Calculations on HfS2 (hafnium(IV) sulfide) (P63/mmc, #194) with PBE+D3(BJ) yield a density of 6.280 g/cm³, a mean distance to the nearest neighbour of 2.560 Å, a lattice constant a of 3.509 Å, a lattice constant c of 12.03 Å and a shortest distance from Hf to another atom of 2.560 Å. In experiments on HfS2 (hexagonal, P-3m1), the density is 6.03 g/cm³ (theoretical density).
Calculations on Ag2Ga2Se3Te (P3m1) with r²SCAN+D3(BJ) yield a density of 5.635 g/cm³, a mean distance to the nearest neighbour of 2.505 Å, a lattice constant a of 3.998 Å, a lattice constant c of 30.65 Å and a mean distance from the Ag site to its 4 nearest neighbours of 2.546 Å.
Calculations on CuPt-ordered In0.5Ga0.5P with DFT-r2SCAN yield a density of 4.459 g/cm³, a mean distance to the nearest neighbour of 2.409 Å, a lattice constant a of 4.013 Å, a lattice constant c of 19.74 Å and a mean distance from the P site to its 4 nearest neighbours of 2.463 Å.
Calculations on HfTa2Fe (P4/mmm) with DFT (LDA) yield a density of 15.33 g/cm³, a mean distance to the nearest neighbour of 2.693 Å, a lattice constant a of 3.036 Å, a lattice constant c of 7.006 Å and a mean distance from the Ta site to its 13 nearest neighbours of 2.872 Å.
Calculations on Ge2SbGaS5 (P3m1, #156) with rev-vdW-DF2 yield a density of 4.423 g/cm³, a mean distance to the nearest neighbour of 2.607 Å, a lattice constant a of 3.767 Å, a lattice constant c of 15.19 Å and a mean distance from the S site to its first shell of neighbours of 2.675 Å.
With DFT-PBEsol, we obtain for TiVC2 (P4/mmm, #123) a density of 5.500 g/cm³, a mean distance to the nearest neighbour of 2.093 Å, a lattice constant a of 2.977 Å, a lattice constant c of 4.185 Å and a mean distance from the V site to its 6 nearest neighbours of 2.101 Å.
With DFT-PBEsol, we obtain for ordered Si0.5Ge0.5O2 (P63mc, #186) a density of 2.359 g/cm³ and a mean distance to the nearest neighbour of 1.638 Å.
With DFT-r2SCAN, we obtain for SrSc2TiO6 (P4/mmm, #123) a density of 4.266 g/cm³, a mean distance to the nearest neighbour of 2.125 Å, a lattice constant a of 3.933 Å, a lattice constant c of 8.086 Å and a mean distance from the Sc site to its 6 nearest neighbours of 2.007 Å.
Calculations on spinel cadmium indium oxide with DFT-PBE yield a density of 6.638 g/cm³, a mean distance to the nearest neighbour of 2.219 Å, a lattice constant a of 9.332 Å and a mean distance from the O site to its 4 nearest neighbours of 2.221 Å. As measured, it has a density of 6.92 g/cm³ (spinel, powder) and a = 9.167 Å (spinel).
Calculations on Au3In3Sb2 (Pmm2, #25) with DFT-PBE yield a density of 9.303 g/cm³, a mean distance to the nearest neighbour of 2.799 Å, a lattice constant a of 4.951 Å, a lattice constant b of 8.549 Å, a lattice constant c of 4.971 Å and a mean distance from the Au site to its first shell of neighbours of 2.994 Å.
With DFT-PBEsol, we obtain for ordered Ga0.25In0.75As0.5Sb0.5 (P3m1, #156) a density of 5.588 g/cm³, a mean distance to the nearest neighbour of 2.653 Å, a lattice constant a of 4.375 Å, a lattice constant c of 14.48 Å and a mean distance from the In site to its 4 nearest neighbours of 2.718 Å.
With DFT-PBEsol, we obtain for CrMnTe2 (Pmma, #51) (started as Pmc21) a density of 7.155 g/cm³, a mean distance to the nearest neighbour of 2.760 Å, a lattice constant a of 5.822 Å, a lattice constant b of 4.058 Å, a lattice constant c of 7.114 Å and a shortest distance from Cr to another atom of 2.754 Å.
Calculations on VCo2Al (Fm-3m) with DFT-PBEsol yield a density of 7.077 g/cm³, a mean distance to the nearest neighbour of 2.462 Å, a lattice constant a of 5.685 Å and a mean distance from the Co site to its 8 nearest neighbours of 2.462 Å. Experimentally, VCo2Al (Fm-3m) has a = 5.722 Å (Heusler).
With DFT-PBEsol, we obtain for CaMg2As2 (P-3m1, #164) a density of 3.452 g/cm³, a mean distance to the nearest neighbour of 2.722 Å, a lattice constant a of 4.338 Å, a lattice constant c of 7.039 Å and a mean distance from the As site to its 7 nearest neighbours of 2.828 Å. When it is measured, the density is 3.4 g/cm³ (Al2CaSi2 type, X-ray density) and a = 4.34, c = 7.13 Å (diffraction).
With DFT-PBEsol, we obtain for AuZn2 (Fm-3m, #225) a density of 10.12 g/cm³, a mean distance to the nearest neighbour of 2.595 Å, a lattice constant a of 5.992 Å and a mean distance from the Zn site to its 4 nearest neighbours of 2.595 Å.
Calculations on zincblende zinc monoxide with DFT-PBEsol yield a density of 5.735 g/cm³, a mean distance to the nearest neighbour of 1.971 Å, a lattice constant a of 4.551 Å and a mean distance from the O site to its 4 nearest neighbours of 1.971 Å. In experiments on it, a = 4.47 Å (zinc-blende). In experiments on ZnO (zincite, P63mc), the density is 5.675 g/cm³ (at STP).
With DFT-PBEsol, we obtain for w-BN (P63mc) a density of 3.503 g/cm³, a mean distance to the nearest neighbour of 1.560 Å, a lattice constant a of 2.542 Å, a lattice constant c of 4.205 Å and a mean distance from the B site to its 4 nearest neighbours of 1.563 Å. In experiments on it, the density is 3.48 g/cm³ (wurtzite, 300 K) and a = 2.549 Å (wurtzite, ceramic, X-ray diffraction).
Calculations on CuSnO2 (P4mm) with rev-vdW-DF2 yield a density of 5.731 g/cm³, a mean distance to the nearest neighbour of 2.032 Å, a lattice constant a of 3.849 Å, a lattice constant c of 4.190 Å and a mean distance from the Cu site to its 4 nearest neighbours of 1.956 Å.
With DFT-PBEsol, we obtain for RuCoIrPdSi8 (Pmm2, #25) a density of 6.532 g/cm³, a mean distance to the nearest neighbour of 2.360 Å, a lattice constant a of 3.839 Å, a lattice constant b of 5.946 Å, a lattice constant c of 7.611 Å and a mean distance from the Pd site to its 8 nearest neighbours of 2.504 Å.
Calculations on rocksalt ytterbium(II) telluride with DFT-PBEsol yield a density of 8.269 g/cm³, a mean distance to the nearest neighbour of 3.114 Å, a lattice constant a of 6.227 Å and a mean distance from the Yb site to its 6 nearest neighbours of 3.114 Å. Measurements on it find a = 6.35 Å (powder X-ray diffraction).
Calculations on ordered BaHf0.5Zr0.5O3 (Fm-3m, #225) with DFT-PBEsol yield a density of 7.319 g/cm³, a mean distance to the nearest neighbour of 2.253 Å, a lattice constant a of 8.345 Å and a mean distance from the Ba site to its 8 nearest neighbours of 2.950 Å.
Calculations on ZrSi2N4 (P21/m, #11) with DFT-PBEsol yield a density of 3.903 g/cm³, a mean distance to the nearest neighbour of 1.782 Å, a lattice constant a of 7.910 Å, a lattice constant b of 3.052 Å, a lattice constant c of 7.926 Å and a β of the conventional cell of 115.2 °.
With DFT-PBE, we obtain for Au2In (Amm2, #38) a density of 13.95 g/cm³, a lattice constant b of 3.384 Å and a mean distance from the Au site to its 12 nearest neighbours of 3.066 Å.
With DFT-PBE, we obtain for rocksalt zinc telluride (remark: doubtful) a density of 6.704 g/cm³, a mean distance to the nearest neighbour of 2.881 Å, a lattice constant a of 5.761 Å and a mean distance from the Zn site to its 6 nearest neighbours of 2.881 Å. As measured, ZnTe (F-43m) has a density of 5.54 g/cm³ (286 K).